With HSE, we obtain for orthorhombic CuSbS (space group Pmn21) (remark: doubtful: it includes the strain energy of another functional's geometry) a formation energy of -0.09 eV per atom.

Calculations on Sn2CdO3 (space group Pmn21) with rev-vdW-DF2 yield a formation energy of -1.19 eV per atom.

With r²SCAN, we obtain for orthorhombic strontium calcium yttrium oxide SrCaY4O8 (space group Amm2) a formation energy of -3.66 eV per atom.

Calculations on Mg2CdHgSeTe3 (space group Pm) with MACE-MPA-0 (machine-learned potential) yield a formation energy of -0.66 eV per atom.

With TPSS, we obtain for Y2Ir2Co (space group Immm) a formation energy of -0.55 eV per atom.

Calculations on rhombohedral CoAgAl6 intermetallic (space group R3m) with SevenNet-0 (machine-learned potential) yield a formation energy of 0.03 eV per atom.

Calculations on cubic barium gallium vanadium oxide Ba2GaVO6 (space group Fm-3m) with r²SCAN yield a formation energy of -2.77 eV per atom.

With mBEEF, we obtain for trigonal Sn3Ge2Si3 (space group P3m1) (remark: doubtful: it includes the strain energy of another functional's geometry) a formation energy of 0.20 eV per atom.

Calculations on tetragonal potassium copper indium selenide KCuIn2Se4 (space group I-42m) with MACE-MPA-0 (machine-learned potential) yield a formation energy of -0.57 eV per atom.

In experiments on FePt (P4/mmm), the formation enthalpy is -45.9 kJ/mol, or -0.238 eV per atom (give or take 0.02). Calculations on FePt (space group R-3m) with PET-OMat-S (machine-learned potential) yield a formation energy of -0.14 eV per atom.

With GGA-PBEsol, we obtain for orthorhombic CaCoIn2 intermetallic (space group Cmcm) a formation energy of -0.23 eV per atom.

Calculations on tetragonal Cr4BC (space group I422) with GGA-PBEsol yield a formation energy of -0.23 eV per atom.